tetragonal K₂NaNi₂F₇ (potassium sodium nickel fluoride) (I4/mmm, No. 139) / PBE+U / a-axis length 4.026 Å / c 21.12 Å
orthorhombic CrReCo₂P₂ (chromium rhenium cobalt phosphide) (Pmn2₁, No. 31) / DFT-LDA / spin polarisation of the electronic states near the Fermi level 17.50 % / largest atomic spin magnetic moment 1.611 μB
trigonal CrMnSTe (P3m1, No. 156) / revPBE / D(E) averaged from about 0.2 eV below to about 0.2 eV above EF 0.505 states/eV per atom / ⟨vF⟩ 2.710 10⁵ m/s / spin polarisation of the electronic states near the Fermi level -70.18 % / largest atomic spin magnetic moment 3.608 μB
In₂GaAlSe₆ (indium gallium aluminum selenide), nanosheet, in-plane strain: +3%, biaxial / DFT (PBEsol) / IP 5.65 eV
GaAl2B2N5 (Cm), -2% uniaxial strain along [001] / DFT-LDA (remark: doubtful) / orientationally averaged effective hole mass (harmonic average) 0.869 m_e
rhombohedral Co-Cu compound CoCu (R3̄m, No. 166), +1.5% strain applied along the [112̄0] axis / MEAM (force field) / atomic volume 11.7 A^3/atom
trigonal GaBNAs (P3m1, No. 156), under 1 GPa / LDA+SOC / D(E) averaged from about 0.2 eV below to about 0.2 eV above EF 0.210 states/eV per atom
orthorhombic Ag₅PS₄Cl₂ (Amm2, No. 38), applied [001]–[100] shear of +3.38% / DFT (r2SCAN) / computed minimum vertical band gap 2.117 eV
trigonal B₄N₃P (P3m1, No. 156) / PET-OMat-S (machine-learned potential) (remark: without LO-TO splitting) / maximum zone-center phonon frequency (no LO-TO splitting) 1105 cm-1
cubic Sn₂HfRuO₆ (tin hafnium ruthenium oxide) (Fm3̄m, No. 225), using the Pb₂HfRuO₆ cell parameters / DFT (PBEsol) / average nearest-neighbor distance 2.141 Å / average distance from the Sn site to its 12 nearest neighbors 2.841 Å
rock-salt AgCl (Fm-3m), -0.8% uniaxial strain along [001] / DFT (PBE) / atomic volume 22.0 A^3/atom [lab value: unstrained AgCl (Fm-3m): volume = 21.33 Å³/atom (diffraction)]
monoclinic Cd₄ZnHgTe₆ (cadmium zinc mercury telluride) (Pm, No. 6), uniaxial ε_[010] = +2.25%, ε⊥ = 0 / DFT (r2SCAN) / orientationally averaged effective hole mass (harmonic average) 0.179 m_e / strain energy 3.087 meV per atom / stress along the uniaxial loading direction (positive for tension) 1.401 GPa
tetragonal ScYN₂ (scandium yttrium nitride) (P4/mmm, No. 123) / PET-MAD-S 1.6 (machine-learned potential) / atomic volume 13.1 A^3/atom
monoclinic Ge₂Si₃ (C2/m, No. 12) / DFT (PBEsol) / computed band gap 0.39 eV
cubic In₄SbAs₃ (P4̄3m, No. 215), (001)-plane biaxial strain: +3% / RPBE / strain energy 10.22 meV per atom / direction-averaged in-plane stress σip (positive for tension) 1.668 GPa
trigonal TiS₂ (titanium sulfide) (P3̄m1, No. 164) / AM05 / D(E) averaged from about 0.2 eV below to about 0.2 eV above EF 0.194 states/eV per atom / ⟨vF⟩ 3.464 10⁵ m/s
trigonal In₆Al₂P₇As (P3m1, No. 156) / r²SCAN+rVV10 / electron band mass 0.11 m_e
tetragonal Fe-Pt-Ni compound Fe₂PtNi₉ (P4/mmm, No. 123) / DFT (r2SCAN) (remark: doubtful: it includes the strain energy of another functional's geometry) / ΔEf -0.10 eV/atom
Zr5TiN6 (Pmmm), -1% biaxial strain in the (001) plane / rSCAN / D(E) averaged from about 0.4 eV below to about 0.4 eV above EF 0.342 states/eV per atom
Fe7PtMnNi5 (P4mm) / DFT (PBEsol) (remark: doubtful) / ΔEf -0.03 eV/atom
hexagonal TaZrN₂ (tantalum zirconium nitride) (P6̄m2, No. 187) / DFT (PBEsol) / ab-plane ρ × λ 18.72 10⁻¹⁶ Ω m² / ρ0 × λ (∥ c) 7.536 10⁻¹⁶ Ω m² / Poisson's ratio (Hill) 0.263 / longitudinal sound velocity vl (polycrystalline) 6.929 km s⁻¹ / polycrystalline transverse sound velocity 3.929 km s⁻¹ / Debye temperature (elastic) 584.0 K
TaWS₃Se, nanosheet, uniaxially strained in-plane by +2%, normal to a shortest lattice vector / DFT (PBEsol) / D(E) averaged from about 0.2 eV below to about 0.2 eV above EF 0.474 states/eV per atom / strain energy 4.143 meV per atom / uniaxial stress as force per unit width (positive for tension) 2.278 N/m
trigonal Mn₂MgF₆ (manganese magnesium fluoride) (P3̄m1, No. 164) / DFT (PBE) (remark: not the ground state) / ΔEf -2.65 eV/atom
orthorhombic RbSrVO₃ (rubidium strontium vanadium oxide) (Cmce, No. 64) / PBE+U / largest atomic spin magnetic moment 1.810 μB